Calculated properties

Ga2Li2S3Te in C2 by DFT (r2SCAN) → volume 22.3 Å³ per atom
Sn2InPd3 in P-6m2, at 2 GPa by DFT-PBEsol → volume 19.7 Å³ per atom
Pb2TeSe6 in C2/m by r2SCAN+rVV10 → volume 27.8 Å³ per atom
Sn3Si2C3 in Fmm2 by OFR2 → volume 17.1 Å³ per atom
chalcopyrite MgGeAs2, at 0.5 GPa by hybrid DFT (HSE06) → volume 24.4 Å³ per atom
Nb4W2CoAg in R-3m by MACE-MPA-0 (machine-learned potential) → volume 16.7 Å³ per atom
ordered ZnGa0.5Al0.5 in C2/m, +1.2% biaxial strain in the (001) plane by hybrid DFT (HSE06) → volume 16.5 Å³ per atom
bct Sn in I4/mmm by GFN1-xTB (tight binding) → volume 19.8 Å³ per atom [expt.: volume = 29.51 Å³/atom (diffraction)]